DFT results

GGA-PBEsol predicts that As₃Cs₂PRb₂Zn₄ (Cm) has a volume of 28.2 Å³/atom.
r²SCAN predicts that barium aluminum tantalate (Ba₂AlTaO₆) (P4/mmm) has a volume of 12.9 Å³/atom.
N12-SX gives Be2ZnHgS4 (P-42m) (+1% biaxial strain in the (001) plane) a computed band gap of 3.05 eV.
HSE predicts that In₂Al₃P₅ (indium aluminum phosphide) (I-4m2) (under 2 GPa pressure) has a change in volume of -2.302 %.
r2SCAN+D3(BJ) predicts that Cs₃PS₃ (R3m) (-0.75% axial strain in the [1-100] direction) has a computed smallest direct gap of 2.856 eV.
HSE predicts that BaCaMoO₆Sr (F-43m) has a volume of 14.4 Å³/atom.
GGA-PBEsol predicts that Mo2CuRh (I4/mmm) (remark: without LO-TO splitting) has a highest zone-center phonon of 229 cm-1.
WC gives PtAgCu2 (Fm-3m) a density of states within about 0.2 eV of the Fermi level of 0.296 states/eV per atom and a mean Fermi velocity of 8.076 10⁵ m/s.
optB88-vdW gives Ba₃CaTe₄ (barium calcium telluride) (Cmmm) ((001)-plane biaxial strain: +2%) an energy relative to the unstrained cell of 6.449 meV/atom and a mean in-plane stress, positive in tension of 1.206 GPa.
r²SCAN predicts that rhombohedral lanthanum iron oxide has a formation energy of -2.72 eV/atom. When LaFeO3 (Pnma) is measured, the formation enthalpy is -1351 kJ/mol (compiled experimental thermochemistry).
r²SCAN gives Ba2TlTaO6 (Fm-3m) a density of 8.378 g/cm³, a mean distance to the nearest neighbour of 2.208 Å, a lattice constant a of 8.431 Å and a mean distance from Ba to its 12 nearest neighbours of 2.983 Å. As measured, it has a = 8.42 Å (ordered perovskite).
r²SCAN gives Mg₄Se₃Te (Pm-3m) a lattice constant a of 5.608 Å, a density of 4.348 g/cm³ and a mean distance to the nearest neighbour of 2.804 Å.
rVV10 predicts that gallium(I) chloride (GaCl) (Cmcm) (+0.8% axial strain in the [001] direction) has a mean transverse strain of -0.476 %.
r²SCAN gives CsCaLaI₆ (cesium calcium lanthanum iodide) (P312) a computed smallest direct gap of 3.701 eV.
PBEsol+DMFT gives Ti₃Cu₄ intermetallic (I4/mmm) ((001)-plane biaxial strain: +2%) a largest lasting moment of a d shell in the paramagnet of 0.359 μB, a largest instantaneous moment of a d shell of 1.696 μB and a mass enhancement of the quasiparticles of 1.322.
GGA-PBEsol predicts that W₂IrRh intermetallic (P4/mmm) has a bulk modulus of 342 GPa.
SCAN gives TiP-type zirconium monoarsenide (under 10 GPa pressure) a volume of 18.9 Å³/atom. Experiment gives ZrAs (P63/mmc) at ambient pressure a volume of 20.16 Å³/atom (diffraction).
r²SCAN predicts that SrO (P42/mnm) has a density of 3.810 g/cm³, a mean distance to the nearest neighbour of 2.408 Å, a lattice constant a of 6.628 Å, a lattice constant c of 4.111 Å and a mean distance from the Sr site to its 4 nearest neighbours of 2.418 Å. As measured, SrO (rock-salt, Fm-3m) has a density of 5.1 g/cm³.
HSE predicts that PtNi₅ intermetallic (P-6m2) ((0001)-plane biaxial strain: -1.5%) (remark: doubtful: the run may have ended in a false, metastable or unconverged electronic or spin state; without LO-TO splitting) has a highest zone-center phonon of 370 cm-1.
HSE gives Al₃AsBP₃ (Pmm2) (+1.5% biaxial strain in (001), no Poisson relaxation) a computed band gap of 1.57 eV.
PET-MAD-S 1.6+D3(BJ) (machine-learned potential) gives magnesium metavanadate (MgV₂O₆) (C2/m) ((001)-plane biaxial strain: -0.8%) an energy relative to the unstrained cell of 0.430 meV/atom and a mean in-plane stress, positive in tension of -0.598 GPa.
r2SCAN+rVV10 predicts that NbReMo₂Se₈ (niobium rhenium molybdenum selenide) (Pmm2) ((010)-plane biaxial strain: +3%) has a density of states within about 0.4 eV of the Fermi level of 0.394 states/eV per atom, an energy relative to the unstrained cell of 22.81 meV/atom and a mean in-plane stress, positive in tension of 5.690 GPa.
HSE predicts that CoNi₂In₃ intermetallic (P4/mmm) has a density of states within about 0.2 eV of the Fermi level of 0.237 states/eV per atom, a spin polarisation near the Fermi level of 2.43 % and a largest spin moment on one atom of 1.735 μB.
MACE-MPA-0 (machine-learned potential) predicts that MgZnGe2As4 (I-4) has a bulk modulus of 58 GPa.
PBE0-1/3+SOC predicts that FrBiBr₆ (francium bismuth bromide) (R-3) has a computed band gap of 2.47 eV.
r²SCAN gives TiPd₂Sn intermetallic (I4/mmm) a volume of 16.5 Å³/atom.
HSE gives Al₂AsGa₂N₃ (P3m1) (under 20 GPa pressure) a lowest optical phonon at the zone centre (negative if imaginary) of -31.43 cm⁻¹.
GGA-PBEsol gives CaHfN₂ (calcium hafnium nitride) (I-42d) an electron effective mass of 0.49 m_e.
SevenNet-l3i5 (machine-learned potential) gives Ti₄ZnPt intermetallic (Cmmm) a highest zone-centre vibration of the computed cell of 251.2 cm⁻¹ and an energy of mixing from Ti2Pt and Ti2Zn in the I4/mmm structure of 20.04 meV/atom.
r²SCAN gives BaCa8AsP5 (P1) a longitudinal speed of sound in a polycrystal of 5.195 km/s, a transverse speed of sound in a polycrystal of 2.891 km/s and an elastic Debye temperature of 314.1 K.
r²SCAN gives CrWPt₁₀ intermetallic (I4/mmm) (remark: doubtful) a magnetic moment of 0.24 μB/atom.
GGA-PBEsol predicts that MoCoRh5Pb (Pmmm) (on the lattice of MoCoRh5Ga) has a density of states within about 0.2 eV of the Fermi level of 0.696 states/eV per atom.